Simulation summary

monoclinic CrS by B3LYP => spin moment of chromium 3.42 μ_B [experimental value: ordered moment 3.4 μB (monoclinic, for Cr, neutron diffraction)]
bismuthinite (Bi2S3) (Pnma) by r2SCAN+D3 => V/N 25.1 Å³ per atom [experimental value: volume 24.91 Å³/atom (diffraction)]
NaCl-type SrS, on the r2SCAN+rVV10 structure by r2SCAN meta-GGA (remark: of the electrons alone, at long wavelengths) => refractive index 2.07, Δn 0.000 [experimental value: refractive index 2.107 (at 589 nm, tabulated sodium D-line value)]
GaNb4S8 (F-43m) by r2SCAN meta-GGA => unit cell dimension a 10.033 Å [experimental value: a = 10.02 Å (X-ray diffraction)]
Sr(N3)2 (Fddd, no. 70) by r2SCAN+rVV10 => E_coh 4.68 eV atom⁻¹
calcite CaCO3 (R-3c, no. 167) by HSE06 hybrid DFT => rigidity modulus μ of the isotropic aggregate 34.1 GPa, polycrystalline Young's modulus E 89.4 GPa, polycrystalline Poisson's ratio ν 0.311, C11 155 GPa, C12 60.7 GPa, C13 55.4 GPa [experimental value: shear modulus 32 GPa (295 K, Voigt-Reuss-Hill average of measured elastic constants), Young's modulus 85 GPa (calcite), Poisson's ratio 0.31 (calcite, isotropic average), C11 144 GPa (calcite), C12 54.2 GPa (calcite, single crystal), C13 51.1 GPa (calcite)]
Tb4GaSbS9 (Aea2, no. 41) by BEEF-vdW => ΔE_f -1.59 eV atom⁻¹
RbCoF3 (Pm-3m) by r2SCAN meta-GGA => spin moment of cobalt 2.60 μ_B [experimental value: RbCoF3 (phase not stated): ordered moment 3 μB (for Co, 4.2 K)]